trigonal HfZr2C3 in No. 164 | r2SCAN | bulk modulus K: 235 GPa
monoclinic Si2O3S in No. 12 | r2SCAN+rVV10 | bulk modulus K: 18 GPa
tetragonal NaWO3 in No. 127 | r2SCAN | bulk modulus K: 161 GPa
orthorhombic NiAg6Au17 in No. 71 | r2SCAN | bulk modulus K: 141 GPa
ZnWN2 in P63/mmc | r2SCAN | bulk modulus K: 285 GPa
orthorhombic CuHg2Be2GaTe6 in No. 17 | r2SCAN+rVV10 | bulk modulus K: 53 GPa
monoclinic CaSn3F12 in No. 4 | r2SCAN | bulk modulus K: 11 GPa
PbY3Bi4Te12 in R3m | r2SCAN+rVV10 | bulk modulus K: 32 GPa
tetragonal RbPd2Ge2 in No. 139 | r2SCAN+rVV10 | bulk modulus K: 34 GPa
hexagonal Ni3InN in No. 194 | r2SCAN | bulk modulus K: 151 GPa
NH4GeCl3 in Pna21 | r2SCAN+rVV10 | bulk modulus K: 13 GPa
orthorhombic CaTaSbO6 in No. 33 | r2SCAN | bulk modulus K: 139 GPa
KYGeS3 in Pnma | r2SCAN+rVV10 | bulk modulus K: 28 GPa
orthorhombic LiBN in No. 71 | r2SCAN+rVV10 | bulk modulus K: 107 GPa
CoMnV5N7 in P3m1 | r2SCAN | bulk modulus K: 311 GPa
orthorhombic LiZn2GaO4 in No. 31 | r2SCAN | bulk modulus K: 117 GPa
monoclinic TaW3 in No. 12 | PBEsol | bulk modulus K: 294 GPa
triclinic InWMoO4 in No. 1 | r2SCAN | bulk modulus K: 48 GPa
cubic Mn3In3TiSbO12 in No. 198 | r2SCAN+U | bulk modulus K: 153 GPa
triclinic NbMo6S8 in No. 1 | r2SCAN | bulk modulus K: 70 GPa
Ni7Cu4Si in Pmmm | r2SCAN | bulk modulus K: 206 GPa
monoclinic BeV2O6 in No. 5 | r2SCAN+U | bulk modulus K: 19 GPa
B33 ZrCo | r2SCAN | bulk modulus K: 128 GPa; vs measured: ZrCo (Pm-3m): bulk modulus 140 GPa (polycrystal, 296 K, ultrasonic)
triclinic Ba7MgIr8F48 in No. 2 | r2SCAN | bulk modulus K: 37 GPa